Simulation summary

## wurtzite zinc telluride (P6_3mc, #186)
PBEsol results
mean atomic volume: 28.0 A^3/atom
expt.: volume = 27.59 Å³/atom (diffraction)